DFT results

1. Mg2Sc [P63/mmc], (10-10) surface, 11.1 Å film: PBEsol work function Φ 3.57 eV
2. GaSnTe2 [P4/mmm], (110) surface, 9.1 Å film: r²SCAN work function Φ 4.74 eV
3. SrPd2Ge2 [I4/mmm], (100) surface, 4.4 Å film: PBEsol work function Φ 3.75 eV
4. MgO, (110) film, about 8 Å thick, with Cu for the outermost Mg: LDA work function Φ 5.84 eV
5. (010)-oriented lithium cuprate surface [No. 71], 5.5 Å slab: PBE work function Φ 3.42 eV
6. LaSbTe [P4/nmm], (001) surface, 9.4 Å film: LDA (remark: doubtful) work function Φ 5.53 eV
7. tungsten phosphide, (100) thin film, ca. 9 Å thick, outermost phosphorus exchanged for carbon: PBE work function Φ 4.98 eV
8. (11-20)-oriented AgIn surface [No. 187], 6.4 Å slab: PBEsol work function Φ 4.00 eV
9. SnGeSe4 [P2/m], sheet, 2 layers: PBE+D3(BJ) (remark: doubtful) work function Φ 5.67 eV
10. Li2MnCoAs2 [P-4m2], (001) surface, 18.7 Å film: r²SCAN (remark: doubtful) work function Φ 3.39 eV
11. (001)-oriented BaNi2As2 surface [No. 12], 7.8 Å slab: PBE work function Φ 4.10 eV
12. (10-10)-oriented Sc2InN3 surface [No. 164], 5.6 Å slab: PBEsol work function Φ 2.97 eV
13. (100)-oriented CoPtGeSi surface [No. 4], 9.6 Å slab: MS2 work function Φ 4.71 eV
14. (001)-oriented orthorhombic iridium monosilicide surface, 12.5 Å slab: r²SCAN work function Φ 4.89 eV [observed: IrSi (Pnma): work function 5.08 eV (photoemission in UHV)]
15. CdI2-type ferrous bromide, 2D form, N = 4 layers: r2SCAN+rVV10 work function Φ 5.22 eV
16. (111)-oriented FeIr3 surface [No. 221], 6.5 Å slab: PBE (remark: doubtful) work function Φ 5.27 eV
17. (010)-oriented ZrPtSi surface [No. 62], 3.9 Å slab: SCAN work function Φ 4.44 eV
18. (110)-oriented chromium tetraboride surface [No. 71], 4.9 Å slab: PBE (remark: doubtful) work function Φ 5.18 eV
19. (100)-oriented B11 TiAg surface, 7.2 Å slab: PBEsol work function Φ 3.70 eV
20. (001)-oriented bcc indium surface, 9.3 Å slab: r2SCAN+D4 work function Φ 3.97 eV [observed: In (phase not stated): work function 4.12 eV (polycrystal or average over low-index faces)]
21. (001)-oriented beta-tin silicon surface, 12.4 Å slab: RPBE work function Φ 4.54 eV [observed: Si (Fd-3m): work function 4.85 eV (single crystal, (001) face, 2x1 reconstructed clean surface)]
22. (100)-oriented TiNbO4 surface [No. 119], 3.9 Å slab: PBEsol work function Φ 3.96 eV
23. (001)-oriented RuPd2NiGe2 surface [No. 115], 12.8 Å slab: r²SCAN work function Φ 4.69 eV
24. (10-10)-oriented diiron silicide surface [No. 164], 13.6 Å slab: PBE work function Φ 4.62 eV
25. (100)-oriented FeB-type titanium monosilicide surface, 13.1 Å slab: r²SCAN work function Φ 2.88 eV
26. Ru2NiAl3 [Cmmm], (100) surface, 4.1 Å film: PBEsol work function Φ 4.80 eV
27. (001)-oriented MoCrSi2 surface [No. 4], 4.7 Å slab: PBEsol work function Φ 4.19 eV
28. vanadium(III) oxide chloride, substitutional Se impurity at the Cl site in a sheet, 12.5% Se-doped: PBEsol (remark: doubtful) work function Φ 5.28 eV
29. (110)-oriented Fe5PtNi4 surface [No. 47], 4.2 Å slab: PBE work function Φ 4.82 eV
30. Y2Sc2InN5 [C2/m], (100) surface, 14.4 Å film: PBE work function Φ 3.09 eV
31. Ta2NbP3, (10-10) thin film, ~10 Å slab cut parallel to {11-20} of the hexagonal parent structure, with W occupying the outermost Ta sites: r2SCAN+rVV10 work function Φ 4.65 eV
32. TaNi3 [Pmmn], (100) surface, 6.4 Å film: LDA work function Φ 4.84 eV